Calculated properties

MgZnO₂ in I-42d, no. 122, under biaxial strain of +0.5% in the (100) plane
functional: DFT (PBEsol)
total (electronic + ionic) dielectric constant: 7.4

PbFe₂ZrO₆ in R3, no. 146
functional: DFT (PBE)
crystal density: 6.840 g/cm³
mean distance to the closest neighbouring atom: 2.029 Å
a-axis length: 5.456 Å
c-axis length: 14.30 Å
avg. NN distance at the Zr site (6 neighbors): 2.133 Å

SnSi₂ in P3m1, no. 156, lattice fixed to that of GeSi₂
functional: DFT-LDA
DOS near EF (about ±0.4 eV): 0.110 states/eV per atom

WNb in Cmmm, no. 65
functional: PET-OMat-S (machine-learned potential)
incompressibility: 230 GPa

Cd₂SnSiO₆ in R3, no. 146, under biaxial strain of -2.4% in the (10-10) plane
functional: DFT (PBEsol)
computed band-gap energy: 1.70 eV

cubic LaAlO3 in Pm-3m
functional: DFT (PBEsol)
atomic volume: 10.8 A^3/atom
measured: volume = 11.11 Å³/atom (diffraction)

Pt₂CoNiSi₈ in R3m, no. 160
functional: SevenNet-l3i5 (machine-learned potential)
C44: 13.13 GPa

zinc-blende InAs in F-43m
functional: PET-OMAD-S (machine-learned potential)
atomic volume: 28.3 A^3/atom
measured: volume = 27.79 Å³/atom (diffraction)

Li2CdZnF6 in R3, -1% biaxial strain in the (11-20) plane
functional: SevenNet-l3i5 (machine-learned potential)
energy difference ΔE with respect to the unstrained lattice: 0.651 meV atom⁻¹
avg. in-plane stress (+ = tension): -0.902 GPa

cubic SrF₂ in Fm-3m, no. 225, +2% biaxial strain in (110), no Poisson relaxation
functional: DFT (PBEsol)
total (electronic + ionic) dielectric constant: 8.0
measured: SrF2 (Fm-3m): static permittivity = 6.46 (at 300 K, by the method of substitution, on single crystals)

R8 Si, under biaxial strain of -1% in the (0001) plane
functional: DFT (PBE)
atomic volume: 18.0 A^3/atom
measured: unstrained Si (Fd-3m): volume = 20.02 Å³/atom (298 K, diffraction)

Ba₃ZrSn₂O₉ in P4/mmm, no. 123
functional: r2SCAN meta-GGA
remark: without LO-TO splitting
highest-frequency Γ mode without LO–TO splitting: 713 cm-1

Y₇GaN₈ in P-6m2, no. 187
functional: DFT (PBE)
computed minimum direct band gap: 1.112 eV

delta-MoN in P6₃mc, no. 186
functional: DFT (PBEsol)
atomic volume: 9.8 A^3/atom
measured: volume = 10.01 Å³/atom (diffraction)

Ti₄Mo₂AlSn in R-3m, no. 166
functional: vdW-DF-C09
DOS near EF (about ±0.2 eV): 0.526 states/eV per atom

InS in P63/mmc
functional: MACE-MPA-0+D3(BJ) (machine-learned potential)
incompressibility: 38 GPa